Computed values

* In3AlP3Sb in Amm2: LAK calculated widest band gap in the vicinity of the Fermi level 0.955 eV, calculated electronic gap between occupied and empty levels 0.955 eV
* GeSi$_{5}$N$_{8}$ in #82: WC calculated widest band gap in the vicinity of the Fermi level 3.417 eV, calculated electronic gap between occupied and empty levels 3.417 eV
* KBiS2 in R-3m, neutral S vacancy, 28-atom cell: r²SCAN+D4 calculated widest band gap in the vicinity of the Fermi level 1.349 eV, calculated electronic gap between occupied and empty levels 1.349 eV [measured: undoped KBiS2 (R-3m): band gap = 1.55 eV (powder, diffuse reflectance)]
* LiOH, neutral missing hydrogen atom ($\mathrm{v_{H}}$) in a sheet, 24-atom host supercell: r2SCAN calculated widest band gap in the vicinity of the Fermi level 2.607 eV, calculated electronic gap between occupied and empty levels 1.975 eV
* InGaZnO$_{4}$ in #160, neutral missing oxygen atom ($\mathrm{v_{O}}$) (next to 1 Ga and 3 Zn), 28-atom host supercell: HSE06@PBE calculated widest band gap in the vicinity of the Fermi level 1.393 eV, calculated electronic gap between occupied and empty levels 1.393 eV [measured: undoped InGaZnO4 (R-3m): band gap = 3.5 eV (single crystal)]
* rock-salt AlN: PBE0 calculated widest band gap in the vicinity of the Fermi level 6.716 eV, calculated electronic gap between occupied and empty levels 6.716 eV [measured: AlN (adamantine, P63mc): band gap = 6.2 eV (300 K)]
* Sc$_{3}$InN$_{4}$ in #13, lead incorporated on the indium sublattice ($\mathrm{Pb_{In}}$), 1 of 4 replaced: r2SCAN calculated widest band gap in the vicinity of the Fermi level 0.850 eV, calculated electronic gap between occupied and empty levels 0.000 eV
* Mo$_{2}$S$_{2}$SeTe in #156, neutral tellurium on the molybdenum site ($\mathrm{Te_{Mo}}$) (next to 6 S), 24-atom host supercell: PBE+D3(BJ) calculated widest band gap in the vicinity of the Fermi level 0.320 eV, calculated electronic gap between occupied and empty levels 0.000 eV
* Al4TaNb3O16 in Immm: r2SCAN calculated widest band gap in the vicinity of the Fermi level 1.930 eV, calculated electronic gap between occupied and empty levels 1.930 eV
* MgCdIn4O8 in F-43m: PBE0@PBE calculated widest band gap in the vicinity of the Fermi level 3.677 eV, calculated electronic gap between occupied and empty levels 3.677 eV
* Ga$_{2}$AlN$_{3}$ in #36: HSE06 calculated widest band gap in the vicinity of the Fermi level 3.999 eV, calculated electronic gap between occupied and empty levels 3.999 eV [measured: Ga2AlN3 (alloy, P63mc): band gap = 4.09 eV (film, photoluminescence peak)]
* Sr2MgB2S6 in C2/m, N substituting for S (3-fold site), 1 in 18: PBE0 (remark: doubtful) calculated widest band gap in the vicinity of the Fermi level 2.625 eV
* In$_{2}$SeS, nanosheet: HSE06 calculated widest band gap in the vicinity of the Fermi level 2.689 eV, calculated electronic gap between occupied and empty levels 2.689 eV
* GeTiO$_{3}$, aluminum incorporated on the germanium sublattice ($\mathrm{Al_{Ge}}$) in a sheet, 1 of 6 replaced: SCAN calculated widest band gap in the vicinity of the Fermi level 1.933 eV, calculated electronic gap between occupied and empty levels 0.000 eV
* α-Ga$_{2}$O$_{3}$ in #167, neutral missing gallium atom ($\mathrm{v_{Ga}}$), 40-atom host supercell: r2SCAN calculated widest band gap in the vicinity of the Fermi level 2.746 eV, calculated electronic gap between occupied and empty levels 0.343 eV [measured: undoped Ga2O3 (α, corundum, R-3c): band gap = 5.1 eV]
* Na$_{3}$CaYSe$_{4}$ in #215, neutral calcium on the yttrium site ($\mathrm{Ca_{Y}}$), 36-atom host supercell: HSE06 calculated widest band gap in the vicinity of the Fermi level 3.189 eV, calculated electronic gap between occupied and empty levels 0.062 eV, total spin moment per cell 1 Bohr magnetons, highest spin moment of any atom 0.096 Bohr magnetons